Within PBE+U, monoclinic CrVRb2F8 [P2/c, No. 13] is found to have a volume of 16 Å³ per atom. When Cu (Fm-3m) is measured, the volume is 11.79 Å³/atom (293 K, diffraction). Cu (copper) was studied in r²SCAN, where its volume equals 12 Å³ per atom. Within SevenNet-l3i5 (machine-learned potential), tetragonal Ni3PtGe2Si2 [P4mm, No. 99] (under biaxial strain of -1% in the (001) plane) is found to have a volume of 13 Å³ per atom. Measurements on LaIr3B2 (P6/mmm) find a volume of 13.82 Å³/atom (diffraction). LaIr3B2 [P6/mmm] was studied in GGA-PBEsol, where its volume equals 14 Å³ per atom. In the lab, unstrained Al (Fm-3m) shows a volume of 16.60 Å³/atom (diffraction). hcp aluminum (under biaxial strain of -2.4% in the (0001) plane) was studied in SevenNet-l3i5 (machine-learned potential), where its volume equals 16 Å³ per atom. hexagonal Ca3SSe2 [P-6m2, No. 187] (P-6m2 ordered phase, 25% dissimilar pairs) was studied in GGA-PBE, where its volume equals 26 Å³ per atom. monoclinic ScGaO3 [Cm, No. 8] was studied in PET-OMAD-S (machine-learned potential), where its volume equals 11 Å³ per atom. When PbTiO3 (P4mm) is measured, the volume is 12.62 Å³/atom (298 K, diffraction). Within PET-OMat-S+D3(BJ) (machine-learned potential), cubic lead titanate is found to have a volume of 12 Å³ per atom.